monoclinic ordered Sn0.5Ge0.5Si2N4 (Pm, #6), +1.5% biaxial strain parallel to (001) | PBE | average electron effective mass 0.40 mₑ
ZnTeO4 (F-43m) | PET-OMAD-S (machine-learned potential) (remark: without LO-TO splitting) | highest phonon wavenumber at q = 0 (without LO–TO splitting) 856 1/cm
orthorhombic NiHfSi2 (Pmn21, #31) | LDA | calculated VBM–CBM gap 0.0 eV
trigonal ordered Ga1.5Al0.5NP (P3m1, #156), +2% biaxial strain parallel to (11-20) | PET-OMat-S (machine-learned potential) | E_strained − E_unstrained 8.218 meV/atom | average in-plane stress (tensile positive) 3.968 GPa
PbSe, sheet, on the lattice of SnSe | PBEsol | ⟨dNN⟩ 2.805 angstrom | vertical distance between the top and bottom atoms 2.821 angstrom | Pb-site bond length averaged over the 5 nearest neighbours 2.956 angstrom
orthorhombic ordered Sn0.5Si0.5O2 (C2221, #20) | r2SCAN | mean atomic volume 16 Å3/atom
trigonal B2NP (P3m1, #156), uniaxial [0001] strain of +1% | PBEsol | mean transverse normal strain -0.107 %
orthorhombic Al8MoTi3 (Amm2, #38), uniaxial [100] strain of +1.5% | PBEsol | mean atomic volume 15 Å3/atom
monoclinic Sn4Cu3Au (C2, #5), +0.5% biaxial strain parallel to (001) | PBE+D3(BJ) | calculated VBM–CBM gap 0.0 eV
hexagonal Co6ZrGe3Si3 (P-6m2, #187) | PBEsol | heat of formation -0.5 eV per atom
trigonal elemental selenium, pressure: 1.5 GPa | PET-OMat-S+D3(BJ) (machine-learned potential) | mean atomic volume 24 Å3/atom [experiment: Se (P3121) at ambient pressure: volume 26.10 Å³/atom (diffraction)]
chalcopyrite silver gallium disulfide, +1% biaxial strain parallel to (001) | PBE+D3 | E_strained − E_unstrained 0.718 meV/atom | average in-plane stress (tensile positive) 0.581 GPa
cubic SnCr2V (Fm-3m, #225) | SevenNet-0 (machine-learned potential) | Hill-averaged shear modulus GH 7.31 GPa | VRH-averaged elastic modulus E 21.65 GPa | elastic tensor component C11 227.1 GPa | elastic tensor component C12 160.7 GPa | elastic tensor component C44 0.60 GPa | VRH Poisson's ratio 0.480
monoclinic ordered CdS0.5Se0.5 (Cm, #8), Cm chemical order, 44% hetero-pairs | PBE | mean atomic volume 28 Å3/atom
orthorhombic Al3CuNiRh (Amm2, #38) | AM05 | heat of formation -0.7 eV per atom
Fe2Ni4GeSi (P4/mmm) | LDA | magnetic moment per atom 0.6 μ_B/atom
rhombohedral V2Te3 (R-3, #148), using the Cr2Te3 cell parameters | HSE06 | magnetic moment per atom 0.8 μ_B/atom
monoclinic WZrO5 (Pm, #6), -3% biaxial strain parallel to (100) | HSE06@PBE | calculated VBM–CBM gap 3.5 eV
cubic perovskite CsCdF3 (Pm-3m), +2% uniaxial strain along [110] | PBE0@PBE | calculated VBM–CBM gap 6.1 eV
rhombohedral TiMg2GeO6 (R3, #146), +1.6% biaxial strain parallel to (0001) | PBE | average electron effective mass 1.30 mₑ
tetragonal ordered Cd0.5Hg0.5S0.5Te0.5 (P4/mmm, #123) | PBE | average DOS within approximately ±0.2 eV of the Fermi level 0.301 states/eV per atom | mean Fermi speed 6.832 10⁵ m/s
hexagonal ZnSc2SiO6 (P-6m2, #187) | rigid-ion Morse (force field) | softest optical mode frequency at q = 0 (negative if unstable) -66.13 1/cm
monoclinic ordered Zr0.25Ti0.75O2 (Cm, #8) | PBEsol | mean atomic volume 12 Å3/atom
rhombohedral Tl3AsS3 (R3m, #160) | PBEsol | a-axis length 9.445 angstrom | unit-cell edge length c 6.976 angstrom | crystallographic density Dx 7.249 g/cm^3 | ⟨dNN⟩ 2.586 angstrom [experiment: a = 9.571, c = 6.989 Å (ellisite, hexagonal axes, X-ray diffraction), density 7.18 g/cm³ (ellisite, calculated from X-ray cell)]
Cd4Se3Te (Pmm2), on the lattice of Hg4Se3Te | PBE0 | calculated lowest direct bandgap 1.716 eV
alpha-berlinite (aluminium orthophosphate), pressure: 10 GPa | PBE (remark: doubtful) | hole effective mass mh* harmonically averaged over directions 4.622 mₑ
CaPb2Sn3O9 (P4mm) | MACE-MPA-0+D3(BJ) (machine-learned potential) | softest optical mode frequency at q = 0 (negative if unstable) -66.18 1/cm
orthorhombic ordered BiSeI0.5Cl0.5 (Pmn21, #31), using the Bi2S2ICl cell parameters | HSE06@PBE | calculated lowest direct bandgap 2.350 eV
orthorhombic AlGa2P2As (Imm2, #44) | PBEsol | mean atomic volume 21 Å3/atom
hexagonal GaLuO3 (P63/mmc, #194), -0.5% biaxial strain parallel to (0001) | PBE | mean atomic volume 12 Å3/atom
SrAg2BiP (I4mm) | PET-OMat-S (machine-learned potential) | bulk elastic modulus 48 GPa
orthorhombic Hg7SSe6 (Imm2, #44) | PBEsol | heat of formation -0.2 eV per atom